Calculated properties

zinc-blende InAs in F-43m, -2.4% biaxial strain in the (001) plane, other dimensions held / DFT-PBE / E_strained − E_unstrained 12.20 meV per atom / direction-averaged in-plane stress σ_ip (positive for tension) -2.901 GPa
ordered Hf0.25Ti0.25Zr0.5O2 in I-42m, +1.5% (110) biaxial strain / GW (G0W0 from PBE) / calculated bandgap energy 5.3 eV
omeiite (As2Os) / DFT (LDA) / atomic volume 17 Å³/atom; vs measured: volume = 16.82 Å³/atom (diffraction)
W2Re2Se7Te in Pm / optB88-vdW / average DOS within approximately ±0.4 eV of the Fermi level 0.393 states/eV per atom
ordered BaHg0.5Zn0.5O2 in P4/mmm, +2% (001) biaxial strain / PBE+D3 / E_strained − E_unstrained 7.383 meV per atom / direction-averaged in-plane stress σ_ip (positive for tension) 3.001 GPa
Ge2NbSi2Ti3 in Pmm2, +1.6% biaxial (001) strain at constant perpendicular cell length / DFT-r2SCAN / mean nearest-neighbour (NN) spacing 2.724 Å / smallest first-neighbour distance of silicon 2.709 Å / distance from silicon to the furthest atom in its first coordination sphere 2.985 Å
Bi3InTe3 in R3m / optB88-vdW (remark: doubtful: the average over energy may be far from the value at the Fermi level itself, and can even change the other way) / average DOS within approximately ±0.2 eV of the Fermi level 0.434 states/eV per atom
HfO4Si in F-43m / DFT (LDA) / atomic volume 23 Å³/atom; vs measured: HfO4Si (I41/amd): volume = 10.73 Å³/atom (diffraction)
ordered Ba0.5Sr0.5ZrO3 in Amm2 / DFT-PBEsol / G_VRH 85.89 GPa / Young's modulus (Voigt–Reuss–Hill average) 216.2 GPa / Poisson's ratio ν_H in the Hill approximation 0.258 / longitudinal wave speed c_L in a polycrystal 6.708 km/s / isotropic aggregate V_S 3.829 km/s
SrCaHf2O6 in I-42m / DFT-PBE / atomic volume 14 Å³/atom
IK in Fm-3m, uniaxial [110] strain of -1.5% / PBEsol+D3(BJ) / total (electronic + ionic) dielectric constant 5; vs measured: unstrained IK (NaCl structure, Fm-3m): static permittivity = 4.94
Mg3O2S in P-3m1 / DFT-PBE / atomic volume 12 Å³/atom